{"compound": "trigonal gallium(III) oxide", "space_group": "P-3m1", "method": "MACE-MPA-0 (machine-learned potential)", "V/N [Å³ per atom]": 11, "expt.": "Ga2O3 (C2/m): volume = 10.44 Å³/atom (273 K, diffraction)"}
{"compound": "orthorhombic ReWO₆", "space_group": "Cmmm", "method": "r²SCAN", "remark": "doubtful", "ΔHf [eV per atom]": -1.9}
{"compound": "Sr2NiTeO6", "space_group": "I4/m", "system": "+0.5% uniaxial strain along [001]", "method": "r²SCAN", "remark": "not the ground state", "V/N [Å³ per atom]": 12, "expt.": "unstrained Sr2NiTeO6 (C2/m): volume = 12.34 Å³/atom (diffraction)"}
{"compound": "monoclinic Sn₂Ni₃Au₂", "space_group": "Cm", "method": "LDA", "ΔHf [eV per atom]": -0.1}
{"compound": "Fe₂STe", "system": "2D slab", "method": "revPBE", "remark": "doubtful: a missing or small moment may come from starting with too little spin, or none", "E_vac − EF [eV]": 4.2}
{"compound": "Pb2BiTaO6", "space_group": "Pmm2", "method": "LDA", "calculated electronic band gap [eV]": 1.2}
{"compound": "orthorhombic Ti₂ZrPb₃O₉", "space_group": "Cmmm", "method": "revPBE", "V/N [Å³ per atom]": 14}
{"compound": "orthorhombic Pd₃P", "space_group": "Pnma", "method": "r²SCAN", "density of states N(E) averaged over approximately EF ± 0.4 eV [states/eV per atom]": 0.361}
{"compound": "A15 vanadium-gallium", "system": "[110], [001] shear strain component = +3.38%", "method": "GGA-PBE", "density of states N(E) averaged over approximately EF ± 0.2 eV [states/eV per atom]": 1.747}
{"compound": "tetragonal rutile stannic oxide", "method": "MACE-MPA-0 (machine-learned potential)", "total-energy difference E − E_C2/c [meV per atom]": -267.8}
{"compound": "rhombohedral GaIn₃O₆", "space_group": "R3", "system": "[0001], [11-20] shear strain component = +2.4%", "method": "PBE+D3", "calculated direct gap Eg,dir [eV]": 1.190}
{"compound": "wurtzite GaN", "space_group": "P63mc", "method": "GW (G0W0 from PBE)", "calculated direct gap Eg,dir [eV]": 2.601, "expt.": "band gap = 3.4 eV (wurtzite, optical)"}